DFT results

CdZn4Te4S (I-4)
functional: PBEsol
θD from the mean sound velocity: 224.5 K

LaFrS2 (P6_3/mmc)
functional: SCAN+rVV10
directional harmonic mean hole mass ⟨1/mh*⟩⁻¹: 1.001 m_e

C2BiO3 (C2/m), -2.4% biaxial strain in the (100) plane
functional: evGW@r²SCAN
calculated smallest direct gap: 4.910 eV

Sn3Ca2O8 (C2/m), -1% uniaxial strain along [010]
functional: rigid-ion Morse (force field)
elastic strain energy: 0.840 meV atom⁻¹
σ_uniaxial (tensile > 0): -1.935 GPa

Cd2K2OSe2 (C2/m), -3% biaxial strain in the (010) plane
functional: HSE06
remark: without LO-TO splitting
ω_max(Γ): 612 cm-1

GaAl4InN6 (Cm)
functional: PET-OMAD-S (machine-learned potential)
Hill shear modulus: 98.63 GPa
Young's modulus (Voigt–Reuss–Hill average): 250.6 GPa
highest Gamma-point phonon wavenumber of the calculated cell: 743.5 cm-1
mixing enthalpy with respect to P31m InGa5N6 and P31m InAl5N6: -4.287 meV atom⁻¹
ν_VRH: 0.271
calculated Vickers hardness (empirical relation): 14.89 GPa

GaIn5P5As (P3m1)
functional: PBEsol
C44: 28.94 GPa
ν_VRH: 0.288
calculated Vickers hardness (empirical relation): 4.960 GPa
polycrystalline longitudinal elastic wave velocity vl: 4.773 km s⁻¹
transverse elastic wave velocity in the polycrystal: 2.603 km s⁻¹
θD from the mean sound velocity: 295.9 K

orthorhombic IrV, -1% uniaxial strain along [100]
functional: r2SCAN
longest Ir–X distance (X = first-shell neighbor): 2.938 Å
average Poisson strain: 0.338 %

In3B2NP4 (R3m)
functional: r2SCAN
enthalpy of formation: 0.05 eV atom⁻¹

Ta2BaAs2O11 (R-3m), +2.4% biaxial strain in the (11-20) plane
functional: PET-MAD-S 1.6 (machine-learned potential)
elastic strain energy: 7.943 meV atom⁻¹
average in-plane stress (σxx + σyy)/2 (tensile > 0): 3.273 GPa

Mg2SeTe (R-3m), at 4 GPa
functional: LDA
average volume per atom: 21.0 A^3/atom

CaS3 (Aea2), -0.75% biaxial strain in the (001) plane
functional: r2SCAN
longest S–X distance (X = first-shell neighbor): 2.072 Å
lattice strain Δd/d0 of the (001) planes: 0.772 %

MgGeAs2 (I-42d)
functional: r2SCAN
highest Gamma-point phonon wavenumber of the calculated cell: 293.3 cm-1

CuGa3P2S2 (P-4m2), on the lattice of CuIn3P2S2
functional: AK13
calculated smallest direct gap: 0.266 eV

anatase TiO2 (I41/amd), +1.5% uniaxial strain along [110]
functional: r2SCAN
remark: without LO-TO splitting
ω_max(Γ): 633 cm-1
expt.: unstrained TiO2 (anatase, I41/amd): highest zone-centre phonon = 639 cm⁻¹ (powder, Raman)

Mn3Si (P6_3/mmc)
functional: PBEsol
remark: not the ground state
C13: 116.8 GPa
C33: 425.6 GPa
C44: 52.14 GPa
highest spin magnetic moment among all atomic sites: 1.312 μ_B
ν_VRH: 0.354
polycrystalline longitudinal elastic wave velocity vl: 6.198 km s⁻¹
expt.: Mn3Si (Fm-3m): ordered moment = 0.19 μB (single crystal, for Mn, single-crystal neutron diffraction)

BaMg3S4 (P63/mmc)
functional: optB88-vdW
enthalpy of formation: -1.71 eV atom⁻¹

Zr3As4 (I-43d)
functional: PBEsol
highest Gamma-point phonon wavenumber of the calculated cell: 236.6 cm-1
ν_VRH: 0.267
polycrystalline longitudinal elastic wave velocity vl: 5.512 km s⁻¹
transverse elastic wave velocity in the polycrystal: 3.108 km s⁻¹
θD from the mean sound velocity: 387.2 K

ZnMg4O5 (R-3m)
functional: PBEsol
bulk modulus B: 166 GPa

Ga2Ir3Zr2 (R-3m)
functional: r2SCAN
DOS near EF (about ±0.2 eV): 0.260 states/eV per atom

HfNa2TeO6 (R-3)
functional: BLYP
calculated band gap: 3.11 eV

BaS3 (Aea2)
functional: HSE06
remark: without LO-TO splitting
ω_max(Γ): 506 cm-1

Li5PO (P4/mmm)
functional: SCAN
calculated smallest direct gap: 1.694 eV

NbAgO3 (P4mm)
functional: r2SCAN
enthalpy of formation: -2.11 eV atom⁻¹

In4P3Sb (Amm2), -0.75% biaxial strain in the (100) plane
functional: r2SCAN
elastic strain energy: 1.064 meV atom⁻¹
average in-plane stress (σxx + σyy)/2 (tensile > 0): -0.851 GPa

Hf2NbIrO8 (Cmm2)
functional: r2SCAN
lowest zone-center optical phonon frequency (negative if imaginary): 64.24 cm-1
average κL at room temperature: 8.124 W/m·K
lattice thermal conductivity (κxx + κyy + κzz)/3 at room temperature with one isotope per element: 8.144 W/m·K

Sr2CAs2ClBr (Cm), -1% uniaxial strain along [010]
functional: HSE06
longest C–X distance (X = first-shell neighbor): 1.749 Å
average Poisson strain: 0.329 %

SnRaF6 (R-3), at 3 GPa
functional: r2SCAN
remark: without LO-TO splitting
ω_max(Γ): 581 cm-1

tetragonal Fe2B (I4/mcm), at 4 GPa
functional: v2-sregTM
DOS near EF (about ±0.2 eV): 0.595 states/eV per atom
spin polarization around the Fermi energy: -15.82 %
highest spin magnetic moment among all atomic sites: 2.114 μ_B
expt.: Fe2B (tetragonal CuAl2-type, I4/mcm) at ambient pressure: ordered moment = 1.9 μB (for Fe)

GaAgPt2 (P4/mmm)
functional: LDA
average volume per atom: 14.7 A^3/atom

GaB2NAs2 (P3m1), at 6 GPa
functional: HSE06
calculated band gap: 1.02 eV

Ga2O3 (Pbcn), +1% biaxial strain in the (010) plane
functional: HSE06
lowest zone-center optical phonon frequency (negative if imaginary): 135.9 cm-1